First-principles data

## B19′ NiTi
PBEsol results
length of lattice vector a: 2.872 Å
b lattice parameter: 3.974 Å
c: 4.853 Å
mass density: 6.679 g/cc
avg. NN distance rNN: 2.509 Å
conventional unit-cell parameter β: 106.9 °
measured: a = 2.884, b = 4.11, c = 4.665 Å (10 K, powder neutron diffraction, on the paper's own axes), density = 6.45 g/cm³ (martensite, typical value for wire)

## hP12-WB2 (space group P6_3/mmc)
PBEsol results
length of lattice vector a: 3.004 Å
c: 13.94 Å
measured: a = 2.981 Å (powder, 300 K, X-ray diffraction)

## monoclinic SrLaPd4As4 (space group C2/m)
PBEsol results
length of lattice vector a: 11.17 Å
b lattice parameter: 4.317 Å
c: 8.638 Å
mass density: 8.228 g/cc
avg. NN distance rNN: 2.673 Å
conventional unit-cell parameter β: 112.8 °

## Pt2GeSi (space group Pmma), As substituting for Ge, 1 in 8
r2SCAN results
length of lattice vector a: 4.949 Å
b lattice parameter: 4.977 Å
c: 4.997 Å
average distance from the dopant site to its 6 nearest neighbors: 2.575 Å
atomic volume change ΔΩ/Ω0: 0.625 %

## monoclinic BaCaSi4 (space group P2/m)
PBE results
length of lattice vector a: 5.201 Å
b lattice parameter: 4.010 Å
c: 6.864 Å

## orthorhombic Al3PAs2 (space group Imm2), Ge-for-As substitution, 1-in-10 replacement
PBE results
length of lattice vector a: 3.992 Å
b lattice parameter: 11.99 Å
c: 5.680 Å
average distance from the dopant site to its 4 nearest neighbors: 2.469 Å
atomic volume change ΔΩ/Ω0: 0.380 %

## IrPd2NiGe2 (space group P21/m)
PBE results
length of lattice vector a: 6.402 Å
b lattice parameter: 3.766 Å
c: 7.436 Å
mass density: 11.28 g/cc
avg. NN distance rNN: 2.417 Å
conventional unit-cell parameter β: 90.04 °

## rhombohedral Ta2Si3C5 (space group R3m)
PBEsol results
length of lattice vector a: 3.169 Å
c: 40.74 Å

## monoclinic Al6P2As3Sb (space group Cm)
r2SCAN results
length of lattice vector a: 6.952 Å
b lattice parameter: 12.04 Å
c: 6.606 Å
mass density: 3.425 g/cc
avg. NN distance rNN: 2.429 Å
conventional unit-cell parameter β: 90.00 °

## θ-CuGa2, Si-for-Ga substitution, 1-in-16 replacement
PBEsol results
length of lattice vector a: 2.813 Å
c: 5.758 Å
average distance from the dopant site to its 9 nearest neighbors: 2.635 Å
atomic volume change ΔΩ/Ω0: -0.304 %

## tetragonal HfZrO4 (space group P-4m2), Ti-for-Zr substitution, 1-in-4 replacement
PBE results
remark: doubtful
length of lattice vector a: 3.621 Å
c: 5.095 Å
atomic volume change ΔΩ/Ω0: -2.179 %

## tetragonal InGaN2 (space group I-42d)
r2SCAN results
length of lattice vector a: 4.782 Å
c: 9.387 Å

## monoclinic HfZrSe4 (space group C2/m)
PBE+D3(BJ) results
length of lattice vector a: 25.04 Å
b lattice parameter: 3.730 Å
c: 6.446 Å
mass density: 6.685 g/cc
avg. NN distance rNN: 2.671 Å
conventional unit-cell parameter β: 104.9 °

## MgTe (space group F-43m)
PBE results
length of lattice vector a: 6.502 Å
mass density: 3.671 g/cc
avg. NN distance rNN: 2.815 Å
separation of the closest pair of atoms: 2.815 Å
measured: a = 6.42 Å (zincblende); MgTe (wurtzite, P63mc): density = 3.85 g/cm³

## TiSiC2 (space group P3m1), Sc substituting for Ti (site 1 of 3), 1 in 9
PBEsol results
length of lattice vector a: 3.187 Å
c: 15.97 Å
average distance from the dopant site to its 4 nearest neighbors: 2.158 Å
atomic volume change ΔΩ/Ω0: 1.091 %

## Cd4S2SeTe (space group R3m)
PBEsol results
length of lattice vector a: 4.280 Å
c: 42.12 Å